Calculated properties

Task: estimate the r2SCAN+D3(BJ) result for wurtzite gallium arsenide [P6$_3$mc, #186].
Answer: volume per atom 22.6 Å³/atom
When GaAs (F-43m) is measured, the volume is 22.59 Å³/atom (diffraction).

Q: What does DFT-r2SCAN give for AlB2-type NbB2 [P6/mmm]?
A: The lowest zone-centre optic mode frequency (negative when imaginary) is 415.7 cm^-1.

Q: What does SevenNet-l3i5 (machine-learned potential) give for nickel(II) oxide (NiO) [P4$_2$/mmc, #131] (+2% uniaxial strain along [100]) (remark: without LO-TO splitting)?
A: The ω$_{max}$(Γ) is 442 cm^-1.
In the lab, unstrained NiO (R-3m) shows a highest zone-centre phonon of 398.6 cm⁻¹ (295 K, infrared reflectivity).

Task: estimate the DFT-PBEsol result for fcc Ir [Fm-3m].
Answer: volume per atom 14.1 Å³/atom
In experiments on Ir (Fm-3m), the volume is 14.15 Å³/atom (diffraction).

Task: estimate the PET-OMat-S (machine-learned potential) result for WC-type niobium nitride (+1.2% biaxial strain in the (10-10) plane).
Answer: volume per atom 11.3 Å³/atom
In the lab, unstrained NbN (P-6m2) shows a volume of 10.44 Å³/atom (diffraction).

Task: estimate the DFT-PBE result for 15R-ZnS [R3m] (-3% biaxial strain in the (0001) plane).
Answer: lattice strain Δd/d$_0$ of the (0001) planes 1.837 %

Task: estimate the MACE-MPA-0 (machine-learned potential) result for gamma-TiAl [P4/mmm] (-2% uniaxial strain along [100]) (remark: without LO-TO splitting).
Answer: ω$_{max}$(Γ) 267 cm^-1

Task: estimate the PET-OMat-S (machine-learned potential) result for L12 TiCo$_3$.
Answer: volume per atom 11.4 Å³/atom
In experiments on it, the volume is 11.80 Å³/atom (diffraction).

Q: What does DFT-PBEsol give for RbAgO [I4/mmm, #139] (remark: doubtful)?
A: The directionally averaged hole effective mass (harmonic mean) is 3.618 m_e.

Task: estimate the DFT-PBE result for LaPdAl$_3$ [I4mm, #107].
Answer: volume per atom 20.7 Å³/atom

Task: estimate the DFT-PBE result for MnCuAl2 [P4/mmm].
Answer: formation enthalpy -0.25 eV per atom

Task: estimate the DFT-PBEsol result for ordered Cd$_{0.5}$Hg$_{0.5}$Se [P$\bar{4}$m2, #115].
Answer: VRH shear modulus G 14.70 GPa, Young's modulus (Voigt–Reuss–Hill average) 40.29 GPa, second-order elastic constant C$_{11}$ 76.70 GPa, second-order elastic constant C$_{12}$ 32.62 GPa, second-order elastic constant C$_{13}$ 46.34 GPa and second-order elastic constant C$_{33}$ 62.31 GPa

Q: What does DFT-PBEsol give for NbW2MoSi8 [Cmmm] (-1.5% biaxial strain in the (100) plane)?
A: The elastic strain energy is 11.37 meV/atom and the avg. in-plane stress (+ = tension) is -9.112 GPa.

Task: estimate the MACE-MPA-0 (machine-learned potential) result for RbLaRu$_2$O$_6$ [P4/mmm, #123].
Answer: formation enthalpy -1.81 eV per atom

Q: What does PET-OMAD-S (machine-learned potential) give for Ga$_3$Al$_3$NP$_5$ [Pmm2, #25]?
A: The lowest zone-centre optic mode frequency (negative when imaginary) is 65.60 cm^-1.

Q: What does DFT (LDA) give for ordered Sn$_{0.5}$Ge$_{0.25}$Si$_{0.25}$ [P3m1, #156] (+3% uniaxial strain along [0001]) (remark: doubtful)?
A: The elastic strain energy is 7.599 meV/atom.

Q: What does DFT-PBE give for CoAg [Pm$\bar{3}$m, #221]?
A: The DOS within ~0.2 eV of E$_F$ is 1.265 states/eV per atom, the spin polarization P close to the Fermi level is -77.14 %, the second-order elastic constant C$_{11}$ is 112.4 GPa, the second-order elastic constant C$_{12}$ is 135.1 GPa, the second-order elastic constant C$_{44}$ is 98.68 GPa and the largest local spin magnetic moment μ$_{spin}$ is 1.751 Bohr magnetons.

Q: What does DFT-r2SCAN give for ordered W$_{0.75}$Mo$_{0.25}$Si$_2$ [P2/m, #10] (-1.5% biaxial strain in the (010) plane)?
A: The cell parameter a is 4.448 Å, the cell parameter along the b axis is 4.566 Å, the unit-cell edge length c is 7.733 Å, the density is 9.222 g/cc, the average distance from each atom to its closest neighbor is 2.553 Å and the shortest bond length from Mo to its first coordination sphere is 2.570 Å.

Task: estimate the DFT-PBEsol result for rhodium dioxide (RhO$_2$) [Fm$\bar{3}$m, #225].
Answer: volume per atom 9.5 Å³/atom

Task: estimate the MACE-MPA-0 (machine-learned potential) result for fcc palladium.
Answer: bulk modulus B$_0$ 141 GPa
As measured, it has a bulk modulus of 180.8 GPa (300 K).

Q: What does DFT-PBEsol give for indium gallium zinc oxide (ZnInGaO$_4$) [R3m, #160]?
A: The density is 6.381 g/cc, the average distance from each atom to its closest neighbor is 1.983 Å, the cell parameter a is 3.315 Å, the unit-cell edge length c is 25.75 Å and the avg. NN distance at the Zn site (4 neighbors) is 1.987 Å.
In experiments on ZnInGaO4 (amorphous), the density is 5.9 g/cm³ (film, X-ray reflectivity).

Task: estimate the DFT-r2SCAN result for titanium (Ti) [Im$\bar{3}$m, #229].
Answer: DOS within ~0.2 eV of E$_F$ 2.224 states/eV per atom and average electron speed at the Fermi level 3.026 10⁵ m/s

Q: What does DFT-HSE06 give for Mn3IrN [P-4m2]?
A: The computed band gap E$_g$ is 0.00 eV.

Q: What does MACE-MPA-0 (machine-learned potential) give for Pb2ZrTiO6 [Pmm2] (-1% biaxial strain in the (100) plane) (remark: doubtful: it relaxed to a cell whose proportions differ from the given one's by over 8%)?
A: The volume per atom is 14.6 Å³/atom.

Q: What does DFT-r2SCAN give for RbCoInF6 [Imma]?
A: The largest local spin magnetic moment μ$_{spin}$ is 2.760 Bohr magnetons.

Task: estimate the DFT-PBEsol result for ordered Ge$_{0.75}$Si$_{0.25}$O$_2$ [R$\bar{3}$, #148] (-1.2% biaxial strain in the (0001) plane).
Answer: cell parameter a 6.459 Å, unit-cell edge length c 8.229 Å, density 6.265 g/cc, average distance from each atom to its closest neighbor 1.836 Å, shortest bond length from O to its first coordination sphere 1.811 Å and maximum first-shell bond length around oxygen 1.947 Å

Task: estimate the DFT-PBE result for TiSi2O6 [C222] (at 12 GPa).
Answer: computed direct band gap 4.451 eV

Q: What does DFT-PBEsol give for CrVBi$_2$ [P$\bar{3}$m1, #164]?
A: The total magnetic moment per atom is 1.18 μB/atom.

Q: What does DFT-PBE give for FeCoCuPb [F$\bar{4}$3m, #216]?
A: The formation enthalpy is 0.41 eV per atom.

Q: What does DFT (LDA) give for WMoSe2Te2 [P3m1] (at 1 GPa)?
A: The directionally averaged hole effective mass (harmonic mean) is 1.010 m_e.

Q: What does DFT-PBEsol give for a free-standing 2D crystal of tantalum diselenide (TaSe$_2$)?
A: The work function is 4.70 eV.

Task: estimate the SevenNet-0 (machine-learned potential) result for W$_2$MoO$_9$ [Cmmm, #65].
Answer: volume per atom 14.4 Å³/atom